formula & symmetry & case & theory & computed energy gap [eV] & observed \\
\hline
HgCu$_{2}$Cl$_{2}$Br$_{2}$ & C2 & - & DFT-HSE06 & 1.71 & - \\
In2GaAlO6 & P-6m2 & at 20 GPa & PBE0-1/3 & 5.76 & - \\
YZrIr2Al & I-4m2 & -2.4% uniaxial strain along [001] & HSEsol+SOC & 0.00 & - \\
Hf$_{2}$N$_{2}$O & I4/mmm & - & DD-r²SCANH & 3.72 & - \\
Li$_{2}$RbCsI$_{4}$ & Imm2 & -1% biaxial strain in the (100) plane & DFT (LDA) & 3.39 & - \\
PbV$_{3}$ & Pm$\bar{3}$n & on the lattice of V3Pt & rVV10 & 0.00 & unstrained PbV3 (A15, Pm-3n): band gap = 0 eV (a metal, no gap) \\
BaMgAsF & P4/nmm & on the lattice of BaMgPF & DFT-HSE06 & 2.22 & - \\
Ga$_{2}$InBSb$_{3}$P & Cm & -1% biaxial strain in the (010) plane & CAM-B3LYP & 2.18 & - \\
CsIF & I4/mmm & - & DFT-HSE06 & 3.02 & - \\
Mo$_{2}$CaO$_{5}$ & P2$_{1}$/m & - & r²SCAN+SOC & 0.00 & - \\
ZnMg$_{2}$C$_{3}$N$_{6}$ & C2/m & - & DFT-HSE06 & 4.34 & - \\
MnCr2S4 & P-1 & - & DFT-HSE06 & 1.64 & - \\
CB$_{4}$Cl$_{6}$O & R3m & - & HSE06+D3(BJ) & 5.35 & - \\
Ba$_{3}$SeTe$_{2}$ & P$\bar{3}$m1 & - & PBE0 & 3.07 & - \\
CsCP & R3m & - & DFT-PBEsol & 2.78 & - \\
AlCuSr$_{2}$ & R3m & on the lattice of Sr2PtAl & DFT-HSE06 & 0.00 & - \\
ordered Cd$_{0.8}$Mg$_{0.2}$S & I$\bar{4}$m2 & - & CAM-B3LYP & 5.05 & - \\
Al2BP3 & P3m1 & at 3 GPa & DFT-HSE06 & 1.72 & - \\
ordered InBr$_{0.5}$Cl$_{0.5}$ & Pm & - & rev-vdW-DF2 & 1.13 & - \\
NbYO$_{4}$ & I4$_{1}$/amd & +3% shear strain between [100] and [001] & DFT-HSE06 & 5.65 & NbYO4 (C2/c): optical gap = 4.4 eV (at an unstated temperature, from Tauc plots of transmittance, on a single crystal) \\
CdCaSe$_{2}$ & R$\bar{3}$m & - & DFT (LDA) & 1.31 & - \\
Cs2ScO6Cl & Fm-3m & - & sX-LDA & 2.15 & - \\
CaAgAsS$_{4}$ & I$\bar{4}$ & - & DFT-PBEsol & 1.52 & - \\
CuAu-ordered InAgS$_{2}$ & - & - & CAM-B3LYP & 4.07 & InAgS2 (chalcopyrite, I-42d): band gap = 1.87 eV (direct) \\